Within EAM (force field), Ag2 Al3 Co1 Mo2 in P4mm, No. 99 is found to have a bulk modulus of 97 GPa.
Within r2SCAN, hexagonal vanadium disilicide (+1% biaxial strain in (11-20), no Poisson relaxation) is found to have a density of states within about 0.2 eV of the Fermi level of 0.558 states/eV per atom and a mean in-plane stress, positive in tension of 4.880 GPa.
ZnSiO3 in Amm2 was studied in HSE06, where its theoretical band gap equals 4.8 eV.
Within PBEsol+SOC, epsilon-Fe3Ge is found to have a density of states within about 0.2 eV of the Fermi level of 0.655 states/eV per atom, a largest spin moment on one atom of 2.192 μB and a largest orbital moment on one atom, in size of 0.056 μB. As measured, it has an ordered moment of 2 μB (hexagonal kagome, Mn3Sn type, for Fe).
Within PET-MAD-S 1.6 (machine-learned potential), Pb3BeS4 in P4/mmm is found to have an elastic constant C44 of 4.42 GPa and a Poisson's ratio (Hill average) of 0.312.
Within SCAN, Cs3 I4 Rb1 in Im-3m, No. 229 is found to have a theoretical band gap of 4.1 eV.
Au1 Pt1 Ti1 in I4mm, No. 107 was studied in LDA, where its density of states within about 0.2 eV of the Fermi level equals 0.490 states/eV per atom and its mean Fermi velocity equals 3.921 10⁵ m/s.
Within RPA@r²SCAN, Ge1 Ni4 Si3 in P4mm, No. 99 (remark: doubtful: it includes the strain energy of another functional's geometry) is found to have a formation energy of -0.3 eV per atom.
Co3 Pd2 Ru2 in C2/m, No. 12 was studied in PBEsol, where its theoretical band gap equals 0.0 eV.
Within DD-RSH-CAM, Br3 Cl4 Cs4 I1 Pb2 in Amm2, No. 38 is found to have a theoretical band gap of 4.3 eV.
SrBiFeNbO6 in R3 (-0.75% biaxial strain in the (0001) plane) was studied in PBEsol, where its volume equals 13 Å³ per atom.
Within HSE06, double perovskite Ba2MgUO6 ((111)-plane biaxial strain: +3%) is found to have a theoretical smallest direct gap of 3.884 eV.
Within HSE06, tetragonal strontium hafnium oxide in I4/mcm, No. 140 (+0.75% [110] uniaxial strain) is found to have a mean transverse strain of -0.129 %.
Br2 K1 Tl1 in R-3m, No. 166 was studied in SevenNet-0 (machine-learned potential), where its formation energy equals -1.4 eV per atom.
Al3 B1 N1 P3 in Cm, No. 8 ((010)-plane biaxial strain: -2%) was studied in PBEsol, where its median energy of the optical transitions equals 4.591 eV, its energy relative to the unstrained cell equals 9.984 meV/atom and its mean in-plane stress, positive in tension equals -5.104 GPa.
Within r²SCAN+rVV10, C4 Mn1 N1 S5 in C2/c, No. 15 (at 1 GPa) (remark: doubtful) is found to have an electron effective mass of 2.27 electron masses.
Within PBEsol, AIS in Amm2, No. 38 is found to have a volume of 24 Å³ per atom. Measurements on AgInS2 (R-3m) find a volume of 19.76 Å³/atom (diffraction).
Within r2SCAN, Ag1 F6 V1 in R-3, No. 148 is found to have a bulk modulus of 20 GPa.
Within HSE06, Au1 Bi1 Cs2 in Cmcm, No. 63 ((100)-plane biaxial strain: +3%) is found to have a theoretical smallest direct gap of 1.106 eV, an energy relative to the unstrained cell of 6.994 meV/atom and a mean in-plane stress, positive in tension of 0.753 GPa.
La2 Ni1 O6 Sn1 in P4/mmm, No. 123 (at 3 GPa) was studied in PBEsol, where its magnetic moment equals 0.1 μB per atom.
Within r2SCAN, Al2 Co2 Y1 in I4/mmm, No. 139 is found to have a bulk modulus of 126 GPa.
MgTi3Ru4 in R-3m (+2% biaxial strain in the (0001) plane, other dimensions held) was studied in r2SCAN, where its mean distance to the nearest neighbour equals 2.616 Å, its shortest distance from Ru to its first shell of neighbours equals 2.552 Å and its longest distance from Ru to its first shell of neighbours equals 3.089 Å.
Within r2SCAN, As1 O6 Sb1 Sr1 in P-31m, No. 162 is found to have an electron effective mass of 0.53 electron masses.
Within HSE06, Pd6NiBi in P4/mmm (+2% uniaxial strain along [001]) is found to have a density of states within about 0.2 eV of the Fermi level of 0.416 states/eV per atom, a spin polarisation near the Fermi level of -36.21 % and a largest spin moment on one atom of 1.545 μB.
Within PBEsol, Al2 C1 Mo4 N1 in P-31m, No. 162 is found to have a volume of 13 Å³ per atom.
Within r2SCAN, Ru2 Si1 Ti1 in Fm-3m, No. 225 (+1% [110] uniaxial strain) is found to have a density of 8.658 g/cm³, a mean distance to the nearest neighbour of 2.575 Å, a shortest distance from Ru to its first shell of neighbours of 2.575 Å, a longest distance from Ru to its first shell of neighbours of 2.600 Å and a mean transverse strain of -0.267 %.
ZrTiVSe6 in Cm was studied in LDA, where its theoretical band gap equals 0.0 eV.
C1 Nb2 Se2 in P-3m1, No. 164 was studied in vdW-DF3-opt2, where its density of states within about 0.2 eV of the Fermi level equals 0.210 states/eV per atom.
Within LDA+SOC, Fe2 Ni1 Se4 in C2/m, No. 12 ((001)-plane biaxial strain: -2.25%) is found to have a density of states within about 0.2 eV of the Fermi level of 0.974 states/eV per atom, a largest spin moment on one atom of 1.727 μB and a largest orbital moment on one atom, in size of 0.061 μB.
Au1 Ca1 Ga1 in Pnma, No. 62 (+5.4% shear, axes [001] and [100]) was studied in PBEsol, where its density of states within about 0.4 eV of the Fermi level equals 0.479 states/eV per atom, its energy relative to the unstrained cell equals 4.048 meV/atom and its shear stress equals 1.141 GPa.
Pd5 Si2 Y2 in P4/mmm, No. 123 was studied in PBEsol, where its volume equals 17 Å³ per atom.
Within HSE06, C1 Mn2 in C2/m, No. 12 (↑↑ spin arrangement) is found to have a magnetic moment of 1.9 μB per atom.